Computed values

Within HSEsol, CdCl2-type CdBr2 is found to have a calculated lowest direct bandgap of 4.064 eV. Measurements on CdBr2 (R-3m) find a band gap of 4.47 eV. Within PBEsol+D3, a sheet of As2Te3 in C2/m (2 layers) is found to have a calculated lowest direct bandgap of 0.568 eV. Experiment gives bulk As2Te3 (alpha, monoclinic, C2/m) a band gap of 0.46 eV. Within DFT-PBE, the (11-20) surface of Al2PAs in P3m1 (7.9 Å film) is found to have a calculated lowest direct bandgap of 1.828 eV. An ultrathin sheet of Sb4 Se3 Te3 in Cm, monoclinic (1L nanosheet) was studied in HSE06@PBE, where its calculated lowest direct bandgap equals 1.286 eV. Within DFT (LDA), an ultrathin sheet of Ge1 Se1 Sn1 Te1 in Pmc21, orthorhombic (1L nanosheet) is found to have a calculated lowest direct bandgap of 0.927 eV. A (100) slab of Cs1 O2 Rb1 in Imm2, orthorhombic (6.3 Å thick film) was studied in HSE06@PBE, where its calculated lowest direct bandgap equals 2.149 eV. A (100) slab of Al1 O4 P1 in I-4, tetragonal (7.6 Å thick film) was studied in HSE06@PBE, where its calculated lowest direct bandgap equals 5.598 eV. The (11-20) surface of HfSiC2 in P3m1 (6.7 Å film) was studied in PW91, where its calculated lowest direct bandgap equals 1.162 eV.